Simulation summary

r2SCAN+U predicts that NbMoO2F4 (Imm2) has a volume per atom of 16.3 Å³ per atom.
r2SCAN+rVV10 predicts that Cl4CuMo (P-1) has a volume per atom of 21.4 Å³ per atom.
r2SCAN meta-GGA predicts that FeSi (F-43m) (no spin) has a theoretical density of 4.23 g/cm3 and a cohesive energy of the solid of 3.59 eV atom⁻¹. When FeSi (P213) is measured, the density is 6.1 g/cm³.
r2SCAN+rVV10 predicts that Cs3TaTe5 (P63/m) has a volume per atom of 39.8 Å³ per atom.
HSE06 hybrid DFT gives Na4PdSSe2 (Immm) a computed band-gap energy of 1.02 eV.
r2SCAN+U gives spinel Fe2GeO4 a maximum magnetic moment on an individual atom of 3.49 Bohr magnetons, a volume magnetization μ0M of 0.00 T and an energy change from FM to the most stable non-FM ordering of -8 meV per magnetic atom. In experiments on Fe2GeO4 (Fd-3m), the ordered moment is 4.05 μB (for Fe, the largest amplitude of a modulated moment, at 1.8 K, by neutron diffraction, on a powder).
r2SCAN meta-GGA gives CsCa(CO3)F (P-62m) a computed band-gap energy of 5.20 eV.
r2SCAN meta-GGA predicts that Ni2S2Zr3 (R-3m) has a magnetization M of 0.00 Bohr magnetons per atom.
r2SCAN meta-GGA gives PSnSr (P4/nmm) a magnetization M of 0.00 Bohr magnetons per atom.
DFT (PBE) predicts that Al2(CN2)3 (Cmmm) has a magnetization M of 0.00 Bohr magnetons per atom.
r2SCAN meta-GGA gives F8MnTh (Amm2) a theoretical density of 4.68 g/cm3, an energy relative to competing phases of 38 meV/atom and a cohesive energy of the solid of 5.09 eV atom⁻¹.
HSE06 hybrid DFT gives AuGaTe2 (I-42d) a computed band-gap energy of 0.28 eV.
DFT (PBE) gives cubic H2Tb a modulus of rigidity of 51 GPa and an elastic modulus of 127 GPa.
r2SCAN meta-GGA gives FFeK2O3 (P-3m1) a theoretical density of 2.71 g/cm3 and a cohesive energy of the solid of 4.05 eV atom⁻¹.
rev-vdW-DF2 gives CsI6Ta (R-3) a theoretical density of 5.50 g/cm3 and an energy relative to competing phases of 16 meV/atom.
HSE06 hybrid DFT gives AgF4Li (I4/mcm) a computed direct gap Eg^dir of 3.22 eV.